DFT results

1. Sc2Te (I4/mmm), Y substituting for Sc (5-fold site), 1 in 20: HSE06 density of states within about 0.4 eV of the Fermi energy 0.700 states/eV per atom
2. TiCoNiCu (F-43m), Rh-on-Ni substitution, substituted fraction x = 1/8: r²SCAN density of states within about 0.4 eV of the Fermi energy 0.480 states/eV per atom
3. LaYAl$_{2}$ (Fm-3m): r²SCAN density of states within about 0.4 eV of the Fermi energy 0.391 states/eV per atom
4. VNi$_{2}$Zn$_{3}$ (P4/mmm): r²SCAN density of states within about 0.4 eV of the Fermi energy 0.586 states/eV per atom
5. 1T'-TaTe2 (C2/m): optB88-vdW (remark: doubtful: a reported test of magnetic order or of stability may not show what is said of it) density of states within about 0.4 eV of the Fermi energy 0.408 states/eV per atom
6. MoGa$_{5}$ (C2/c), Zn-on-Ga substitution (10-fold site), substituted fraction x = 1/30: HSE06 density of states within about 0.4 eV of the Fermi energy 0.199 states/eV per atom
7. Mn$_{2}$FePd$_{3}$Ni$_{3}$ (R32): GGA-PBEsol (remark: not the ground state) density of states within about 0.4 eV of the Fermi energy 1.103 states/eV per atom, spin polarization near the Fermi level 0.18 %, largest atomic spin magnetic moment 3.374 Bohr magnetons, formation energy referenced to the P-6m2 phases of FePdNi and MnPdNi -5.942 meV atom⁻¹
8. MgMn$_{6}$Sn$_{6}$ (P6/mmm): TM density of states within about 0.4 eV of the Fermi energy 0.522 states/eV per atom, spin polarization near the Fermi level -36.29 %, largest atomic spin magnetic moment 2.375 Bohr magnetons; vs measured: ordered moment 2.29 μB (single crystal, for Mn, 5 K, single-crystal neutron diffraction)
9. Sn$_{2}$Ge$_{5}$ (Cm), P-on-Ge substitution (site 3 of 10), substituted fraction x = 1/30: GGA-PBEsol density of states within about 0.4 eV of the Fermi energy 0.146 states/eV per atom
10. AgCu$_{2}$GaS$_{4}$ (Fmm2): LDA density of states within about 0.4 eV of the Fermi energy 0.582 states/eV per atom
11. Zr$_{7}$As$_{4}$ (P-1): r²SCAN density of states within about 0.4 eV of the Fermi energy 0.628 states/eV per atom
12. Np2Pd2In (P4/mbm): GGA-PBEsol (remark: not the ground state) density of states within about 0.4 eV of the Fermi energy 2.908 states/eV per atom, spin polarization near the Fermi level 78.24 %, largest atomic spin magnetic moment 3.420 Bohr magnetons